Computed values

DFT (r2SCAN) predicts that GaAlSc₆Si₄ (space group C2/m, No. 12) (-0.8% isotropic strain within the (001) plane) (remark: without LO-TO splitting) has a top zone-centre optical mode of 398 cm-1. CAM-B3LYP gives Mg₂Cd₂SSe₃ (space group Amm2, No. 38) a bulk modulus of 54 GPa. DFT (r2SCAN) predicts that Ti4PbGe (space group P-6m2) has a theoretical density of 7.533 g/cm^3, an average nearest-neighbor distance of 2.681 angstrom, an average distance from Ge to its 11 nearest neighbors of 2.873 angstrom and an average distance from Pb to its 11 nearest neighbors of 2.898 angstrom. DFT (r2SCAN) gives AlB₄N₅ (space group I-4, No. 82) (at 8 gigapascals) a volume of 7 Å^3/atom. DFT (PBEsol) predicts that ε-iron has a wavenumber of the lowest-lying optical phonon at the Brillouin zone centre (negative if imaginary) of 247.9 cm-1. TM predicts that PdAg₂Cu (space group I4/mmm, No. 139) has an E_f of 0.0 eV atom⁻¹. DFT (r2SCAN) gives ZnMoNb₂ (space group P4/mmm, No. 123) a volume of 16 Å^3/atom. rev-vdW-DF2 gives Ca₃BN₃ (space group P4/mmm, No. 123) a calculated direct band gap of 0.544 eV. optPBE-vdW gives C₂HgN₂S₂ (space group C2/m, No. 12) a wavenumber of the lowest-lying optical phonon at the Brillouin zone centre (negative if imaginary) of 33.57 cm-1. DFT (r2SCAN) predicts that CdMgTe₂ (space group P-4m2, No. 115) (+3% isotropic strain within the (001) plane) has a volume of 35 Å^3/atom. rVV10 gives Ca4I5Cl3 (space group Cm) an E_f of -2.2 eV atom⁻¹. DFT (PBEsol) gives Cs4Br2IClF4 (space group Amm2) an orientationally averaged electronic relative permittivity ε_r,∞ of 2.943 and a directionally averaged long-wavelength refractive index of 1.716. Measurements on unstrained MoMgN2 (P63/mmc) find a volume of 9.68 Å³/atom (298 K, diffraction). DFT (PBEsol) predicts that layered hexagonal MoMgN₂ (+4.5% isotropic strain within the (10-10) plane) has a volume of 10 Å^3/atom. AM05 predicts that InAuPtSr (space group R3m, No. 160) has an E_f of -0.6 eV atom⁻¹. hybrid DFT (HSE06) gives SiGe₃ (space group I-42d, No. 122) an E_f of 0.0 eV atom⁻¹. DFT (PBEsol) gives HfMg₆O₈ (space group Fm-3m, No. 225) a wavenumber of the lowest-lying optical phonon at the Brillouin zone centre (negative if imaginary) of 148.2 cm-1, an orientationally averaged electronic relative permittivity ε_r,∞ of 3.409, an isotropic average of the lattice thermal conductivity tensor at 300 K of 7.957 W/m·K, a lattice thermal conductivity (κ_xx + κ_yy + κ_zz)/3 at 300 K with one isotope per element of 8.050 W/m·K, a directionally averaged long-wavelength refractive index of 1.846 and a birefringence Δn (n_e − n_o) of 0.000. Experimentally, BeTe (zincblende, F-43m) has a density of 5.09 g/cm³ (calculated density). DFT (r2SCAN) predicts that BeTe (space group P42/mnm) has a theoretical density of 4.760 g/cm^3, an average nearest-neighbor distance of 2.430 angstrom, a lattice constant a of 6.889 angstrom, a unit-cell parameter c of 4.017 angstrom and an average of the 4 shortest interatomic distances from the Te site of 2.456 angstrom. WC predicts that CaSrO₂ (space group I4₁/amd, No. 141) (+3% strain along [110], no Poisson relaxation) has a calculated bandgap energy of 3.3 eV. HSE06+D3(BJ) gives 1T-Gd₂CCl₂ (space group P-3m1, No. 164) an E_f of -1.7 eV atom⁻¹. DFT (PBEsol) predicts that Sr₂AsBr (space group C2/m, No. 12) has a static dielectric constant ε_0 of 13. AM05 predicts that VCsOBrCl₃ (space group P1, No. 1) (-2% isotropic strain within the (100) plane) has a calculated bandgap energy of 0.8 eV. DFT (r2SCAN) gives Nb3Co2Al3 (space group P-62m) (on the lattice of Nb3Co2In3) an average nearest-neighbor distance of 2.706 angstrom and an average of the 12 shortest interatomic distances from the Al site of 2.970 angstrom. r²SCAN+rVV10 predicts that CrCu₂S₄ (space group P-42m, No. 111) (+1% isotropic strain within the (001) plane) has a wavenumber of the lowest-lying optical phonon at the Brillouin zone centre (negative if imaginary) of 96.61 cm-1. DFT (PBEsol) gives Nb₂ZrSi₆ (space group C222, No. 21) a wavenumber of the lowest-lying optical phonon at the Brillouin zone centre (negative if imaginary) of 122.3 cm-1, an electron-phonon coupling constant λ of 0.232 and an electron mean free path at 300 K of 16.40 nm.